First-principles data

According to PET-OMat-S (machine-learned potential), Ti3MoN2 (Imm2) (remark: without LO-TO splitting) has an ω_max(Γ) of 633 cm⁻¹.
According to MACE-MPA-0 (machine-learned potential), LuSc2N3 (P-3m1, #164) (remark: without LO-TO splitting) has an ω_max(Γ) of 656 cm⁻¹.
At the PET-OMat-S (machine-learned potential) level, WMoSi4 (Cmmm) (remark: without LO-TO splitting) shows an ω_max(Γ) of 427 cm⁻¹.
According to PET-OMat-S (machine-learned potential), BaCuNiAs2 (I-4m2, #119) (remark: without LO-TO splitting) has an ω_max(Γ) of 214 cm⁻¹.
According to MACE-MPA-0+D3(BJ) (machine-learned potential), Sn3SiS8 (C2/m, #12) (remark: without LO-TO splitting) has an ω_max(Γ) of 379 cm⁻¹.
According to GGA-PBEsol, Ga3PAsSb (P3m1, #156) (remark: without LO-TO splitting) has an ω_max(Γ) of 348 cm⁻¹.
At the EAM (force field) level, CoCuAl3 (P3m1, #156) (remark: without LO-TO splitting) shows an ω_max(Γ) of 320 cm⁻¹.
According to LDA, ScAlO3 (R-3) (remark: without LO-TO splitting) has an ω_max(Γ) of 707 cm⁻¹.
At the GGA-PBE level, CoCu (P-6m2, #187) (remark: without LO-TO splitting) shows an ω_max(Γ) of 260 cm⁻¹.
According to MACE-MPA-0 (machine-learned potential), PdNiGeSi (Pmn21) (remark: without LO-TO splitting) has an ω_max(Γ) of 371 cm⁻¹.
According to GGA-PBEsol, InGaSb2 (P3m1, #156) (remark: without LO-TO splitting) has an ω_max(Γ) of 207 cm⁻¹.
According to PET-OMat-S (machine-learned potential), Mo3Ge2Si4 (C2/m) (remark: without LO-TO splitting) has an ω_max(Γ) of 396 cm⁻¹.
At the GGA-PBEsol level, SrPbF4 (R-3m) (remark: without LO-TO splitting) shows an ω_max(Γ) of 304 cm⁻¹.
At the GGA-PBE level, ZnGeN2 (R3m, #160) (remark: without LO-TO splitting) shows an ω_max(Γ) of 760 cm⁻¹. As measured, ZnGeN2 (Pna21) has a highest zone-centre phonon of 785.9 cm⁻¹ (single crystal, polarized micro-Raman).
At the GGA-PBEsol level, TaNbC2 (P-6m2) (remark: without LO-TO splitting) shows an ω_max(Γ) of 696 cm⁻¹.
According to PET-OMat-S+D3(BJ) (machine-learned potential), Sn4Se3S5 (Cm, #8) (remark: without LO-TO splitting) has an ω_max(Γ) of 314 cm⁻¹.
According to bond-order (force field), Cd4ZnTe5 (R3m, #160) (remark: without LO-TO splitting) has an ω_max(Γ) of 221 cm⁻¹.
At the PET-OMAD-S (machine-learned potential) level, PdAuSn8 (C222) (remark: without LO-TO splitting) shows an ω_max(Γ) of 157 cm⁻¹.
According to PET-OMat-S (machine-learned potential), CoCuAl (F-43m, #216) (remark: without LO-TO splitting) has an ω_max(Γ) of 299 cm⁻¹.
According to GGA-PBE, MgZn4Te5 (R3m, #160) (remark: without LO-TO splitting) has an ω_max(Γ) of 274 cm⁻¹.
At the EAM (force field) level, CoCu2 (C2/m) (remark: without LO-TO splitting) shows an ω_max(Γ) of 294 cm⁻¹.
At the SevenNet-0 (machine-learned potential) level, CuGaS2 (P3m1, #156) (remark: without LO-TO splitting) shows an ω_max(Γ) of 372 cm⁻¹. In experiments on CuGaS2 (chalcopyrite, I-42d), the highest zone-centre phonon is 372 cm⁻¹ (Raman spectroscopy).
According to SevenNet-l3i5 (machine-learned potential), ThMn2Ge2 (I4/mmm) (remark: without LO-TO splitting) has an ω_max(Γ) of 217 cm⁻¹.
At the PET-OMAD-S+D3(BJ) (machine-learned potential) level, MgCdCl4 (C2/m, #12) (remark: without LO-TO splitting) shows an ω_max(Γ) of 304 cm⁻¹.